Calculated properties

[Boltzmann equation in r²SCAN] HT-clinoenstatite MgSiO₃: share of the lattice thermal conductivity that is tunnelling between modes at 300 K by the Boltzmann equation in r2SCAN = 7.44 %, ratio of the best direction's lattice thermal conductivity to the worst's at 300 K by the Boltzmann equation in r2SCAN = 1.93, lattice thermal conductivity in its worst direction at 300 K by the Boltzmann equation in r2SCAN = 6.26 W/(m K), mean width of the phonons, as a share of their frequency, in r2SCAN at 300 K = 1.5 %, mean lattice thermal conductivity at 300 K by the Boltzmann equation in r2SCAN = 8.42 W/(m K); vs measured: MgSiO3 (enstatite, Pbca): thermal conductivity = 4.34 W/(m K) (293 K)
[r²SCAN+rVV10] In₅Se₈ [F-43m, cubic]: energy of formation = -0.59 eV/atom
[r²SCAN+rVV10] (1-10) Li₂Pt₂Sn surface [P-1, triclinic]: work function = 2.92 eV
[HSE06] SrGe₄O₉ [P321, trigonal]: calculated least direct gap = 5.21 eV
[HSE06] Cu₂CdSiTeS₃ [Cm, monoclinic]: calculated band gap = 1.74 eV
[r2SCAN] Nb₂Te [P4/nmm, tetragonal] (remark: the magnetic order is undecided): net moment = 0.02 μB/atom
[r²SCAN+DMFT at 600 K with a fixed double counting] Cr₃Te₄ [C2/m, monoclinic]: resistivity's change with a tenth of the assumed scattering rate = 6 %, paramagnet's power factor at 600 K by DMFT = 0.1 μW/(cm K²), paramagnet's electronic thermal conductivity at 600 K by DMFT = 3.6 W/(m K)
[r²SCAN+rVV10] Mg₂Ga₂S₅ [P-3m1, trigonal]: lattice thermal conductivity in r2SCAN with dispersion forces at 300 K in the best direction = 14.1 W/(m K)
[Boltzmann equation in the hybrid HSE06] HgGa₄Sb₄Te [R3m, rhombohedral], temperature: 300 (remark: k-mesh untested): mean lattice thermal conductivity at 300 K by the Boltzmann equation in HSE06 = 4.57 W/(m K), lattice thermal conductivity in its worst direction at 300 K by the Boltzmann equation in HSE06 = 1.86 W/(m K), ratio of the best direction's lattice thermal conductivity to the worst's at 300 K by the Boltzmann equation in HSE06 = 3.18
[AMSET without the carriers' screening of phonons (r²SCAN's bands fitted to HSE06's, with spin-orbit coupling)] In₄Se₃ [Pnnm, orthorhombic]: share of polar phonons in the pure crystal's scattering of electrons at 600 K = 97 %, ratio of the best axis's peak power factor with electrons at 600 K by AMSET to the worst axis's at that doping = 1.8, peak power factor with electrons at 600 K by AMSET along the best axis = 13.1 μW/(cm K²), conductivity with 10¹⁹ electrons per cm³ at 600 K by AMSET = 165 S/cm, mobility with 10¹⁹ electrons per cm³ at 600 K by AMSET = 103 cm²/(V s)
[PBEsol] YHf₂N₃ [P-3m1, trigonal]: phonon-limited resistivity at 300 K = 12.6 μΩ cm
[r2SCAN] NdRhCu [Pnma, orthorhombic] (remark: 4f moments left out): net moment = 0.00 μB/atom
[HSE06] ZrVF₆ [Fm-3m, cubic]: calculated least direct gap = 3.30 eV, calculated band gap with spin-orbit coupling = 3.19 eV
[r²SCAN+rVV10] SrBiSe2F [P4/nmm]: free path beyond which half of the heat is carried at 300 K by the Boltzmann equation in r2SCAN = 5.0 nm, mean lattice thermal conductivity with one isotope of each element at 300 K by the Boltzmann equation in r2SCAN = 1.87 W/(m K), share of the heat-carrying phonons' scattering that is by four-phonon collisions at 300 K by the Boltzmann equation in r2SCAN = 12.8 %, lattice thermal conductivity in its best direction at 300 K by the Boltzmann equation in r2SCAN = 2.53 W/(m K)
[HSE06] Y4In2O [P21/m] (remark: without scattering by electrons; metallic, and in good metals electrons carry most of the heat; the lattice part leaves out scattering by electrons, so may be too high): lattice thermal conductivity along a at 300 K by the Boltzmann equation in HSE06 = 2.16 W/(m K), lattice thermal conductivity along b at 300 K by the Boltzmann equation in HSE06 = 1.90 W/(m K), lattice thermal conductivity along c at 300 K by the Boltzmann equation in HSE06 = 2.65 W/(m K), mean lattice thermal conductivity with one isotope of each element at 300 K by the Boltzmann equation in HSE06 = 2.21 W/(m K), lattice thermal conductivity in its best direction at 300 K by the Boltzmann equation in HSE06 = 2.65 W/(m K)
[r2SCAN] BaGa₂O₄ [P2₁/m, monoclinic]: net moment = 0.00 μB/atom
[r²SCAN+rVV10] Rh2In2Sn [P-3m1]: shear modulus = 58 GPa, Young's modulus = 152 GPa
[r²SCAN, harmonic] tetragonal zircon BiVO₄: lowest optical phonon at Γ (negative if imaginary) by r2SCAN = 65 cm⁻¹, highest phonon at Γ without the LO shift by r2SCAN = 877 cm⁻¹, lowest phonon among the waves that double the cell (negative if imaginary) by r2SCAN = 32 cm⁻¹, most imaginary phonon (negative, or 0 if there is none) by r2SCAN = 0 cm⁻¹, top of the phonon spectrum by r2SCAN = 930 cm⁻¹, mean phonon frequency by r2SCAN = 342 cm⁻¹; vs measured: highest zone-centre phonon = 858 cm⁻¹ (Raman)
[Boltzmann equation in PET-MAD, on a structure that the potential relaxed and DFT didn't, with Sc's mass set to 114.8] Sc3In3Se7 [P21/m], temperature: 300, mass of: Sc, mass: 114.8: share of the lattice thermal conductivity that is tunnelling between modes at 300 K by the Boltzmann equation in a learned potential, with one element's mass changed = 18.00 %, share of the heat-carrying phonons' scattering that is by four-phonon collisions at 300 K by the Boltzmann equation in a learned potential, with one element's mass changed = 13.0 %, free path beyond which half of the heat is carried at 300 K by the Boltzmann equation in a learned potential, with one element's mass changed = 11.0 nm, lattice thermal conductivity along a at 300 K by the Boltzmann equation in a learned potential, with one element's mass changed = 0.73 W/(m K), lattice thermal conductivity along b at 300 K by the Boltzmann equation in a learned potential, with one element's mass changed = 1.51 W/(m K), lattice thermal conductivity along c at 300 K by the Boltzmann equation in a learned potential, with one element's mass changed = 0.52 W/(m K)
[r2SCAN] CdGa₄As₄S [Cm, monoclinic]: calculated band gap = 0.93 eV
[Boltzmann equation in r²SCAN, with Y's mass set to 24.3] YGaTeO₆ [P-31c, trigonal], temperature: 300, mass of: Y, mass: 24.3: mean lattice thermal conductivity at 300 K by the Boltzmann equation in r2SCAN, with one element's mass changed = 12.27 W/(m K), lattice thermal conductivity in its best direction at 300 K by the Boltzmann equation in r2SCAN, with one element's mass changed = 13.60 W/(m K), lattice thermal conductivity in its worst direction at 300 K by the Boltzmann equation in r2SCAN, with one element's mass changed = 9.61 W/(m K), ratio of the best direction's lattice thermal conductivity to the worst's at 300 K by the Boltzmann equation in r2SCAN, with one element's mass changed = 1.42, mean lattice thermal conductivity with one isotope of each element at 300 K by the Boltzmann equation in r2SCAN, with one element's mass changed = 12.41 W/(m K), mean width of the phonons, as a share of their frequency, at 300 K by the Boltzmann equation in r2SCAN, with one element's mass changed = 1.35 %
[r²SCAN+rVV10] Sr₃SbBr₃ [Pm-3m, cubic]: bulk modulus = 30 GPa
[r2SCAN] Hf₃Te₂ [I4/mmm, tetragonal]: root-mean-square Fermi velocity = 4.67 10⁵ m/s, plasma frequency along a = 3.62 eV, plasma frequency along b = 3.62 eV, plasma frequency along c = 1.42 eV, mean plasma frequency within the layers in r2SCAN = 3.62 eV
[r2SCAN] Tb₂SeS₂ [Pnma, orthorhombic]: bulk modulus = 84 GPa
[r²SCAN+rVV10] Cs₂NaSbBr₆ [Fm-3m, cubic]: energy of formation = -1.50 eV/atom
[the Boltzmann equation for a metal (r²SCAN, scaled by Ziman's formula, with PBEsol's spin-orbit correction)] Hf6CN2 [P-31m]: phonon-limited resistivity at 77 K by Ziman's formula = 9.01 μΩ cm
[HSEsol] CaPb₃Se₄ [Cmmm, orthorhombic]: net moment = 0.00 μB/atom
[a model fitted to full electron-phonon transport (PBEsol, on bands fitted to HSE06's, with spin-orbit coupling)] Al₅As₃Se₃ [Cm, monoclinic], carriers: both (remark: not converged): best power factor with holes, as a mean over directions, by a model fitted to full matrix elements = 3.5 μW/(cm K²)
[HSEsol] In2HfS3 [P21/m]: calculated band gap = 0.13 eV
[r2SCAN] Au₃In₂ [P-3m1, trigonal]: root-mean-square Fermi velocity = 12.09 10⁵ m/s, plasma frequency along a = 7.17 eV, plasma frequency along b = 7.17 eV, plasma frequency along c = 6.25 eV
[r²SCAN+rVV10] Zr7N8 [P-1]: shear modulus = 156 GPa, Young's modulus = 384 GPa
[r²SCAN with the gap of HSE06, with independent particles] Sr₃Hf₂O₇ [Cmcm, orthorhombic]: highest principal long-wave refractive index = 1.93, energy of the single oscillator that stands for its dispersion = 10.3 eV